Simulation summary

According to r²SCAN, Cu3Pt2Y [P6/mmm, no. 191] has an unscreened Drude plasma energy of 4.78 eV, a minimum unscreened plasma energy over polarizations of 4.17 eV, a −ε1/ε2 at 633 nm of 0.48, a percentage of solar radiation absorbed by an opaque slab of 34 %, a T_vis of a 10 nm film of 32 % and a bandwidth of hyperbolic dispersion of 0.00 eV.

According to r²SCAN, AlPd12Cr3 [P4/mmm, no. 123] has a volume of 15 A^3/atom.

According to r²SCAN+rVV10, C6H5Cl3Se [P-1] has a heat of formation of -0.1 eV/atom.

At the r²SCAN level, Mg7Si8O24 [C2/m, no. 12] shows a nearest-neighbour O–O distance of 1.57 Å, a closest Si–O contact distance of 1.59 Å and a closest Mg–O contact distance of 1.97 Å.

According to r²SCAN+rVV10, C16H24Mn2N2O10 [P-1, no. 2] has a hole density-of-states effective mass of 6.7 m_e, an effective valence band density of states (300 K) of 4.4e+20 cm⁻³ and an energy offset ΔE to the next same-spin valence band of 1.35 eV.

At the r²SCAN level, the 99Ru Mössbauer spectrum of KSr2RuO5 [Immm] shows a ruthenium isomer shift referenced to metallic ruthenium of 0.02 mm/s, a Ru quadrupole coupling constant of 0.65 mm/s, a Vzz(Ru) of 8.37 ×10²¹ V/m² and an electric field gradient asymmetry η at the ruthenium nucleus of 0.33.

At the r²SCAN level, Sn2Pd4Ba3 [C2/m, no. 12] shows a reflectivity at 450 nm of 41 %, a reflectivity at 550 nm of 50 %, a reflectivity at 633 nm of 48 % and a reflectivity at 650 nm of 48 %.

At the r²SCAN level, PdIr2Cr [R-3m, no. 166] shows a Vzz(Cr) of -2.49 ×10²¹ V/m², an electric field gradient asymmetry η at the chromium nucleus of 0.85, an absolute value of the nuclear quadrupole coupling constant of chromium of 9.04 MHz, a frequency of the uppermost Cr NQR line of 5.04 MHz, a Vzz(Pd) of 1.19 ×10²¹ V/m² and an electric field gradient asymmetry η at the palladium nucleus of 0.30.

At the HSE level, OsTaSb [F-43m, no. 216] shows a computed energy band gap of 1.2 eV.

At the r²SCAN+rVV10 level, Tl4S3 [P21/c, no. 14] shows an electron band mass of 0.60 m_e.

According to r²SCAN+rVV10 shifted to the HSE06 gap, SbSe2 [Cm, no. 8] has a 589 nm refractive index along an indicatrix axis inclined at 17° to a of 4.23, a nb(589 nm) of 4.62 and a principal index of refraction at λ = 589 nm with vibration direction 29° from c of 5.09.

According to r²SCAN, SrIrGa3Al [Pmma] has an average volume of strontium atoms by Bader partitioning of 18.9 Å3, an average volume of iridium atoms by Bader partitioning of 28.5 Å3, an average volume of gallium atoms by Bader partitioning of 20.5 Å3 and an average volume of aluminum atoms by Bader partitioning of 8.0 Å3.

At the r²SCAN level, Sn4InCa [Cmmm, no. 65] shows a ratio of absorption cross-section to particle volume for a small sphere suspended in water at wavelengths of 400 to 700 nm of 8.1 μm²/μm³ and a ratio of absorption cross-section to particle volume for a small sphere suspended in water at wavelengths of 700 to 1350 nm of 1.9 μm²/μm³.

At the r²SCAN level, the 193Ir Mössbauer spectrum of ternary skutterudite Ge3Ir2S3 shows a mean isomer shift δ with respect to metallic iridium of -0.20 mm/s.

According to r²SCAN, ThH2S3O12 [P-1, no. 2] has an average net Bader charge per Th atom of 3.06 e, an average net Bader charge per H atom of 0.67 e, an average net Bader charge per S atom of 4.12 e and an average net Bader charge per O atom of -1.40 e.

At the r²SCAN+rVV10 level, C4H16Cl4N2O2Pd [P21/c] shows a volume of 10 A^3/atom. When it is measured, the volume is 10.51 Å³/atom (100 K, diffraction).